DFT results

Formula  Symmetry  Case  Functional  Remark  Result  measured
zinc-blende aluminum arsenide  F-43m  +1.5% biaxial strain in the (001) plane  PET-OMat-S+D3(BJ) (machine-learned potential)  -  total energy per atom referenced to zero strain 3.211 meV per atom; avg. in-plane stress (+ = tension) 1.522 GPa  -
TiO2 (titania)  P42/nmc  on the lattice of ZrO2  PBE  -  lowest q = 0 optical phonon frequency ν_opt (minus sign if imaginary) -188.4 cm⁻¹  -
SiSn  P3m1  -1% biaxial strain in the (0001) plane  PBEsol  -  calculated band gap Eg 0.25 eV  -
WMo  Cmme  +0.8% biaxial strain in the (001) plane  EAM (force field)  without LO-TO splitting  ω_max(Γ) 271 cm⁻¹  -
Zr3Si5C8  P-4  +1.5% biaxial strain in the (100) plane  MS2  -  directionally averaged hole effective mass (harmonic mean) 0.850 m0; total energy per atom referenced to zero strain 3.925 meV per atom; avg. in-plane stress (+ = tension) 3.425 GPa  -
spinel silicon nitride  -  +0.8% biaxial strain in the (110) plane  GFN1-xTB (tight binding)  -  calculated band gap Eg 4.34 eV  unstrained Si3N4 (cubic spinel, Fd-3m): band gap = 4.8 eV (powder, soft X-ray absorption and emission spectroscopy)
V6PtPd  P4/mmm  +1% biaxial strain in the (001) plane  PW91  -  calculated band gap Eg 0.00 eV  -
TaZrSi2  Pmc21  -  PBE  -  volume 16.5 Å^3/atom  -
ZrNbCN  P4/mmm  -1% uniaxial strain along [001]  PBEsol  without LO-TO splitting  ω_max(Γ) 590 cm⁻¹  -
Ta2Nb3N5  R-3m  -  PET-MAD-S 1.6 (machine-learned potential)  without LO-TO splitting  ω_max(Γ) 543 cm⁻¹  -
BaSr2Ti3O9  Cmmm  -  PBEsol  doubtful  directionally averaged hole effective mass (harmonic mean) 1.127 m0  -
Er3Ni2GeP  Pbcm  -  PBE  -  volume 18.3 Å^3/atom  -
AuInCr4Se8  F-43m  -  revPBE  doubtful: it includes the strain energy of another functional's geometry  formation enthalpy -0.45 eV atom⁻¹  -
SnSi2  P3m1  -1.2% biaxial strain in the (0001) plane  PBE  -  a-axis lattice constant 4.050 Å; length of lattice vector c 20.76 Å; ρ 3.939 g/cm^3; mean nearest-neighbour distance 2.467 Å; shortest Si–X distance (X in the first shell) 2.374 Å; largest Si–ligand distance in the first coordination shell 2.630 Å  -
PbSi3C2Ge2  Pmm2  -  r²SCAN  doubtful: it includes the strain energy of another functional's geometry  formation enthalpy 0.39 eV atom⁻¹  -
Sn3SSe5  -  nanosheet, +2% biaxial strain in its plane  GLLB-SC  doubtful  conduction-band effective mass 0.36 m0  -
AlPO4  I-4  +1% biaxial strain in the (001) plane  HSE06@PBE  -  calculated Eg (direct) 7.615 eV  -
LuNiB4  Pbam  -  PBE  -  highest spin moment of any atom 0.000 μB  -
HfZr4O10  R-3m  at 10 GPa  r2SCAN+D3(BJ)-ATM  -  directionally averaged hole effective mass (harmonic mean) 0.713 m0  -
L10 MnPd  P4/mmm  -  revPBE  not the ground state  calculated band gap Eg 0.00 eV  -
InS (indium monosulfide)  C2/m  -  LDA  -  volume 21.9 Å^3/atom  InS (Pnnm): volume = 23.29 Å³/atom (diffraction)
hexagonal Pd2Ge  P-62m  +1.5% biaxial strain in the (10-10) plane  PBE  -  density of states within about 0.2 eV of the Fermi energy 0.244 states/eV per atom  -
Ca3HgCu2O6  P2/m  -  PBE  -  Hg-site bond length averaged over the 4 nearest neighbours 2.167 Å  -
Sr4BiSb  Cmcm  -  MACE-MPA-0 (machine-learned potential)  -  bulk modulus K 27 GPa  -
Pb3SSeTe  P3m1  -  PET-MAD-S 1.6 (machine-learned potential)  -  formation enthalpy -0.62 eV atom⁻¹  -
ZrPtSi  Pnma  +0.75% biaxial strain in the (001) plane  PET-OMAD-S (machine-learned potential)  -  total energy per atom referenced to zero strain 1.773 meV per atom; avg. in-plane stress (+ = tension) 2.328 GPa  -
SrCu2B2O6  I4/mcm  -  WC  not the ground state  formation enthalpy -1.98 eV atom⁻¹  -
CaMgAsI  Pmm2  +3% biaxial strain in the (001) plane, other dimensions held  PET-OMat-S+D3(BJ) (machine-learned potential)  -  lowest q = 0 optical phonon frequency ν_opt (minus sign if imaginary) 47.08 cm⁻¹  -
EuPb3  P4/mmm  -  PBEsol  -  highest spin moment of any atom 6.806 μB  -
AuScTe2  P-3m1  -  PBEsol  -  formation enthalpy -0.67 eV atom⁻¹  -
ZnSiSb2  P3m1  -  PET-OMAD-S (machine-learned potential)  -  volume 27.3 Å^3/atom  -
SbTaF8  Cmmm  -  RPBE  -  calculated Eg (direct) 2.493 eV  -